Crystal	Symmetry	Case	Functional	Remark	Result	experiment
tetragonal hafnium titanate	I-4m2	pressure: 12 GPa	hybrid DFT (HSE06)	-	theoretical min. direct gap 4.140 eV	-
rhombohedral MgRuP2	R3m	-	DFT (PBEsol)	-	formation energy -0.06 eV per atom	-
Cu3Au-type Pt3Pb	-	-	SevenNet-l3i5 (machine-learned potential)	-	formation energy -0.10 eV per atom	-
L12 MnNi3	-	-	DFT (PBE)	-	DOS within ~0.2 eV of EF 1.005 states/eV per atom; Fermi velocity averaged over the Fermi surface 2.653 10⁵ m/s; spin polarisation in the vicinity of the Fermi level 2.15 %; maximum site-projected spin moment 3.267 Bohr magnetons	ordered moment 3.18 μB (Cu3Au type, ordered, for Mn, 298 K, neutron diffraction)
trigonal Hf3Mo2WC3N3	P31m	under biaxial strain of -1% in the (0001) plane	DFT (PBEsol)	-	(0001) out-of-plane strain 0.316 %	-
orthorhombic lanthanum orthotantalate	-	-	DFT (r2SCAN)	doubtful: it includes the strain energy of another functional's geometry	formation energy -3.56 eV per atom	-
monoclinic GaAlSb2	Cm	-	PBE0@PBE	-	theoretical VBM–CBM gap 1.54 eV	-
rhombohedral potassium metaniobate	-	starting from the R3m structure	r2SCAN+D3(BJ)-ATM	-	volume 12.9 Å³/atom	KNbO3 (P4mm): volume 12.98 Å³/atom (diffraction)